Simulation summary

In experiments on N3Nb2 (Pnma), the bulk modulus is 300 GPa (compression in a diamond anvil cell). Within PBEsol, N3Nb2 (space group P-4m2, tetragonal) is found to have a K_0 of 334 GPa. KNbTe2 (space group P-6m2, hexagonal) was studied in r²SCAN+rVV10, where its K_0 equals 49 GPa. magnesium metavanadate (space group P-1, triclinic) was studied in r²SCAN+U, where its K_0 equals 25 GPa. Within r²SCAN, barium platinate (space group Pbca, orthorhombic) is found to have a K_0 of 78 GPa. Within r²SCAN, AgAu2Sc2InO6 (space group C2/m) is found to have a K_0 of 141 GPa. GeHgIn2P4 (space group P-42m, tetragonal) was studied in PBEsol, where its K_0 equals 70 GPa. NiHf11O24 (space group P-1) was studied in r²SCAN+U, where its K_0 equals 223 GPa. Co2Ni3U (space group R3m, rhombohedral) was studied in r²SCAN, where its K_0 equals 174 GPa. BePt (space group R-3m, rhombohedral) was studied in r²SCAN, where its K_0 equals 203 GPa. Within r²SCAN+rVV10, InTe2Y (space group R-3m, rhombohedral) is found to have a K_0 of 34 GPa. Within r²SCAN, PTc (space group Pnma, orthorhombic) is found to have a K_0 of 235 GPa. Within r²SCAN, WNi9Pt2 (space group C2/m) is found to have a K_0 of 238 GPa.